According to MACE-MPA-0 (machine-learned potential), ordered GaSe₀.₅S₀.₅ [No. 31] has a volume of 25.7 Å³/atom.

According to DFT (PBEsol), InGa₃AlAs₅ (indium gallium aluminum arsenide) [No. 5] (C2 site ordering, fraction of unlike pairs = 50%) has a hole mass (harmonic mean over directions) of 0.077 m_e and an energy relative to the Imm2 order with 40% unlike pairs of -1.080 meV/atom.

According to DFT (PBEsol), a sheet of ZrMo2O8 has an ionization energy of 8.83 eV.

At the PBE+D3(BJ) level, TaMo₃S₆Se₂ [No. 156] shows a density of 6.218 g/cm³, a mean distance to the nearest neighbour of 2.439 Å, a lattice constant a of 3.220 Å, a lattice constant c of 24.36 Å and a mean distance from the Ta site to its 6 nearest neighbours of 2.450 Å.

According to DFT (PBEsol), ZnSiSb₂ [No. 123] (using the ZnSiBi₂ cell parameters) (remark: doubtful) has a mean Fermi velocity of 8.851 10⁵ m/s.

At the DFT (PBE) level, La₂CrVO₆ (lanthanum chromium vanadium oxide) [No. 123] (remark: doubtful) shows a density of states within about 0.2 eV of the Fermi level of 0.442 states/eV per atom, a spin polarisation near the Fermi level of 19.20 % and a largest spin moment on one atom of 2.159 μB.

At the PET-MAD-S 1.6 (machine-learned potential) level, In2GaP3 [I-4m2] shows a lowest optical phonon at the zone centre (negative if imaginary) of 67.31 cm⁻¹.

At the DFT-LDA level, MgSO4 [Cmcm] (-0.75% uniaxial strain along [010]) shows a hole mass (harmonic mean over directions) of 1.946 m_e.

According to DFT (PBEsol), YSc₂N₃ (yttrium scandium nitride) [No. 15] has a volume of 12.2 Å³/atom.

At the HSEsol level, a two-dimensional structure of CdF₂ (cadmium fluoride) (uniaxial strain of +3.2% parallel to the shortest primitive vector) shows a calculated smallest direct gap of 5.774 eV.

According to DFT (PBE), Pt3Zn3AlIn [Amm2] has a volume of 15.8 Å³/atom.

According to DFT (PBEsol), Th₂Cu intermetallic [No. 140] has a volume of 24.4 Å³/atom. In the lab, Th2Cu (I4/mcm) shows a volume of 26.00 Å³/atom (diffraction).

At the DFT (PBE) level, CaInCo2Al8 [Cmmm] shows an energy of formation of -0.29 eV/atom.

At the DFT (PBE) level, SnSiGe2 [Cm] (Cm order with 61% unlike pairs) shows a volume of 25.6 Å³/atom.

At the rev-vdW-DF2 level, Ge2SbAsTe5 [P3m1] shows an energy of formation of -0.08 eV/atom.

According to DFT-LDA, L12 Zn₃Nb [No. 221] has a density of states within about 0.2 eV of the Fermi level of 0.341 states/eV per atom and a mean Fermi velocity of 5.550 10⁵ m/s.

According to DFT-LDA, Hg₂BeTe₃ (mercury beryllium telluride) [No. 44] (remark: doubtful: it includes the strain energy of another functional's geometry) has an energy of formation of -0.15 eV/atom.

At the revPBE level, alpha-FeSO4 [Cmcm] (spins alternating (110) planes) shows a calculated band gap of 0.19 eV.

At the GW (G₀W₀@PBE) level, SrHfO₃ (strontium hafnium oxide) [No. 160] shows a calculated smallest direct gap of 5.792 eV. As measured, SrHfO3 (Pnma) has a band gap of 6.1 eV (film, spectroscopic ellipsometry).

At the WC level, LiPdGaF6 [P-31c] (remark: doubtful: it includes the strain energy of another functional's geometry) shows an energy of formation of -2.13 eV/atom.

According to DFT (r2SCAN), Ti4NbC2N3 [R3m] has a lattice constant a of 3.050 Å, a lattice constant c of 37.36 Å, a density of 5.801 g/cm³ and a mean distance to the nearest neighbour of 2.139 Å.

At the DFT-LDA level, SbGa₂AlN₄ [No. 111] shows a density of states within about 0.2 eV of the Fermi level of 0.263 states/eV per atom.

At the DFT (PBE) level, LiLaPbP2 [Pmmm] (-2.25% biaxial strain in the (001) plane) shows a lattice constant a of 3.993 Å, a lattice constant b of 4.083 Å, a lattice constant c of 6.589 Å, a density of 6.416 g/cm³, a mean distance to the nearest neighbour of 2.681 Å and a shortest distance from Pb to its first shell of neighbours of 2.855 Å.

At the DFT (r2SCAN) level, BaPd2Ge2 [I4/mmm] (at 8 GPa) (remark: doubtful) shows a lattice constant c of 10.30 Å.